Ba2Pd3Ga [Cmcm] by r2SCAN meta-GGA → average volume per atom 26 Å³ per atom
As2Te [P-3m1] by r²SCAN+rVV10 → average volume per atom 25 Å³ per atom
Ni9Ga2S2 [I-4m2] by r2SCAN meta-GGA → average volume per atom 12 Å³ per atom
Ca2Os2Ge2C [C2/m] by r2SCAN meta-GGA → average volume per atom 18 Å³ per atom
Fr2ZnF5 [P4/mmm] by r2SCAN meta-GGA → average volume per atom 23 Å³ per atom
KV10S16 [P2/c] by r2SCAN meta-GGA → average volume per atom 19 Å³ per atom [experiment: KV10S16 (P2): volume = 17.41 Å³/atom (diffraction)]
MgV4O8F4 [P1] by r²SCAN+U → average volume per atom 12 Å³ per atom
La2NiGa7 [P4mm] by r2SCAN meta-GGA → average volume per atom 19 Å³ per atom
Na2MgSn [P63/mmc] by r2SCAN meta-GGA → average volume per atom 28 Å³ per atom [experiment: volume = 27.85 Å³/atom (293 K, diffraction)]
KLiMgO2 [C2/m] by r2SCAN meta-GGA → average volume per atom 13 Å³ per atom
NbPd6In [P4/mmm] by r2SCAN meta-GGA → average volume per atom 16 Å³ per atom
Er2PoS2 [Immm] by r²SCAN+rVV10 → average volume per atom 30 Å³ per atom
HfZrNi [Fddd] by r2SCAN meta-GGA → average volume per atom 18 Å³ per atom
AgAu2In2 [Pmmn] by r2SCAN meta-GGA → average volume per atom 21 Å³ per atom
C9H13NO2S [P21] by r²SCAN+rVV10 → average volume per atom 9 Å³ per atom
MgTa3Ru4 [I4/mmm] by r2SCAN meta-GGA → average volume per atom 15 Å³ per atom
ThCoSb [F-43m] by r2SCAN meta-GGA → average volume per atom 23 Å³ per atom
Au [R-3m] by r2SCAN meta-GGA → average volume per atom 18 Å³ per atom [experiment: Au (Fm-3m): volume = 16.96 Å³/atom (diffraction)]
Zr3CuS [Cmcm] by r2SCAN meta-GGA → average volume per atom 19 Å³ per atom
KGaThCl6 [P-31c] by r²SCAN+rVV10 → average volume per atom 32 Å³ per atom
hcp Tb [P63/mmc] by r2SCAN meta-GGA → average volume per atom 33 Å³ per atom [experiment: volume = 32.13 Å³/atom (diffraction)]
Y4InC2Bi [P-6m2] by r2SCAN meta-GGA → average volume per atom 23 Å³ per atom
NbCo2P [Pnma] by r2SCAN meta-GGA → average volume per atom 12 Å³ per atom
Ca3Fe4Ge4 [I-43m] by r2SCAN meta-GGA → average volume per atom 19 Å³ per atom
C8H20Br2CoN4O4 [P21/c] by r²SCAN+rVV10 → average volume per atom 10 Å³ per atom
Ba2B10O17 [P-1] by r2SCAN meta-GGA → average volume per atom 11 Å³ per atom [experiment: volume = 10.64 Å³/atom (296 K, diffraction)]
Ba3Pu4O12 [Im-3] by r2SCAN meta-GGA → average volume per atom 17 Å³ per atom
Ta5GaB2 [I4/mcm] by r2SCAN meta-GGA → average volume per atom 14 Å³ per atom
Cu5Co19O32 [Cm] by r²SCAN+U → average volume per atom 9 Å³ per atom
Y2CoGa10 [I4/mmm] by r2SCAN meta-GGA → average volume per atom 18 Å³ per atom
Si2HI [P21] by r²SCAN+rVV10 → average volume per atom 25 Å³ per atom
Mg6PdIn2 [P-62m] by r2SCAN meta-GGA → average volume per atom 21 Å³ per atom